BaZn2GeAl [I4mm]
functional: LDA
DOS within ~0.2 eV of EF: 0.322 states/eV per atom

CoCuPd8 [Cmmm]
functional: EAM (force field)
incompressibility: 185 GPa

CsNaHgTe2 [I-4m2]
functional: mBJ
hole effective mass (harmonic mean over directions): 0.456 m₀

Na2MnGeS4 [I-4]
functional: PBEsol+DMFT
maximum dynamically screened moment of a d shell in the paramagnetic state: 4.751 μB
instantaneous d-shell moment (maximum over sites): 4.777 μB

Ir6CoFe2 [P-31m], biaxial ε∥ = +4.5%, (0001) plane
functional: HSE06
remark: doubtful: the cell isn't fully relaxed
DOS within ~0.2 eV of EF: 0.481 states/eV per atom
spin polarisation of the electronic states near the Fermi level: 21.17 %
maximum atom-resolved spin moment: 3.617 μB
strain energy Es: 98.30 meV atom⁻¹
average in-plane stress (σxx + σyy)/2 (tensile > 0): 21.61 GPa

Zn3MgO4 [P-4m2], biaxial ε∥ = +3%, (001) plane
functional: HSE06
calculated lowest direct bandgap: 2.846 eV
lab value: Mg0.25Zn0.75O (alloy, wurtzite, P63mc): band gap = 3.8 eV (film, 300 K, optical absorption)

SnTi [I4/mmm]
functional: r2SCAN
V/N: 21.6 Å^3/atom

SnGe5 [Imm2], +4.5% biaxial strain in the (010) plane, other dimensions held
functional: r2SCAN
calculated bandgap energy: 0.00 eV

AuCs [Fm-3m]
functional: HSE06
lattice parameter a: 7.443 Å
volumetric mass density: 5.313 g/cm³
mean NN distance: 3.722 Å
lab value: AuCs (CsCl type, Pm-3m): density = 7.065 g/cm³

BaSr2S3 [Immm]
functional: LDA
lowest Γ-point phonon frequency excluding acoustic modes (imaginary reported as negative): 89.68 1/cm

PtCoLaAs2 [I-4m2]
functional: PBEsol+DMFT
maximum dynamically screened moment of a d shell in the paramagnetic state: 0.957 μB
instantaneous d-shell moment (maximum over sites): 1.581 μB
mass enhancement m*/m: 2.753

In2AlPd9 [Immm]
functional: r2SCAN
V/N: 15.5 Å^3/atom

Al4NPAs2 [Pm]
functional: PBEsol
lowest Γ-point phonon frequency excluding acoustic modes (imaginary reported as negative): 76.38 1/cm

beta-PbO2
functional: PBEsol
lattice parameter a: 4.999 Å
unit-cell edge length c: 3.413 Å
volumetric mass density: 9.314 g/cm³
mean NN distance: 2.175 Å
shortest O–X distance (X in the first shell): 2.175 Å
distance from oxygen to the furthest atom in its first coordination sphere: 2.182 Å
lab value: a = 4.961, c = 3.385 Å (β, rutile structure, powder diffraction), density = 9.4 g/cm³ (298 K)

TiLa2SrO6 [R-3]
functional: r²SCAN+rVV10
formation enthalpy: -3.52 eV/atom

B7N4As3 [I-4m2]
functional: r2SCAN
CBM effective mass: 0.30 m₀

Hg5SSeTe3 [R3m]
functional: r²SCAN+D3(BJ)-ATM
V/N: 31.9 Å^3/atom

V2ZnO6 [Amm2], biaxial ε∥ = -1%, (001) plane
functional: r2SCAN
strain energy Es: 1.536 meV atom⁻¹
average in-plane stress (σxx + σyy)/2 (tensile > 0): -1.667 GPa

Ba2SH2 [P-3m1], at 8 GPa
functional: PET-MAD-S 1.6+D3(BJ) (machine-learned potential)
V/N: 21.6 Å^3/atom

NbTe4 [P4/mcc]
functional: LDA
V/N: 27.6 Å^3/atom
lab value: volume = 27.67 Å³/atom (diffraction)

ZnAgPd2 [P4/mmm], in the Au2AgZn lattice
functional: rMS-RPBEl
remark: doubtful
Fermi-surface average of vF: 9.312 10⁵ m/s

Ir6TiHfSc4 [C2/m], biaxial ε∥ = -0.5%, (100) plane
functional: HSE06
DOS within ~0.4 eV of EF: 0.271 states/eV per atom
strain energy Es: 1.042 meV atom⁻¹
average in-plane stress (σxx + σyy)/2 (tensile > 0): -1.996 GPa

AgBGeO4 [I-4]
functional: PBEsol
remark: without LO-TO splitting
highest-frequency Γ mode without LO–TO splitting: 908 1/cm

HfTiCN [P2/m]
functional: HSE06
formation enthalpy: -1.44 eV/atom